1. MgScO(BO3) [Pnma]: DFT (r2SCAN) (remark: without LO-TO splitting) highest-frequency Γ mode without LO–TO splitting 1375 1/cm
2. Cs2Mg3Te4 [Ibam]: r2SCANh (remark: without LO-TO splitting) highest-frequency Γ mode without LO–TO splitting 308 1/cm
3. beta-GaS: r2SCAN+rVV10 (remark: without LO-TO splitting) highest-frequency Γ mode without LO–TO splitting 366 1/cm; vs experimental value: highest zone-centre phonon = 359 cm⁻¹ (layered hexagonal, Raman spectroscopy)
4. Cs2Th2S5 [Cmce]: r2SCAN+rVV10 (remark: without LO-TO splitting) highest-frequency Γ mode without LO–TO splitting 328 1/cm
5. MgCd7Te8 [F-43m]: HSEsol (remark: without LO-TO splitting) highest-frequency Γ mode without LO–TO splitting 249 1/cm
6. olivine-type LiInSiO4: DFT (r2SCAN) (remark: without LO-TO splitting) highest-frequency Γ mode without LO–TO splitting 1044 1/cm
7. Zn2SiS4 [I-4]: r2SCANh (remark: without LO-TO splitting) highest-frequency Γ mode without LO–TO splitting 534 1/cm
8. Bi3In5S12 [P-1]: hybrid DFT (HSE06) (remark: without LO-TO splitting) highest-frequency Γ mode without LO–TO splitting 342 1/cm
9. Li11TiSb5 [Cm]: DFT (r2SCAN) (remark: without LO-TO splitting) highest-frequency Γ mode without LO–TO splitting 418 1/cm
10. NbO(AsO4) [Cc]: DFT (r2SCAN) (remark: without LO-TO splitting) highest-frequency Γ mode without LO–TO splitting 1010 1/cm
11. GdTiTaO6 [P312]: hybrid DFT (HSE06) (remark: without LO-TO splitting) highest-frequency Γ mode without LO–TO splitting 771 1/cm
12. Mg4TiN4 [P-1]: r2SCANh (remark: without LO-TO splitting) highest-frequency Γ mode without LO–TO splitting 804 1/cm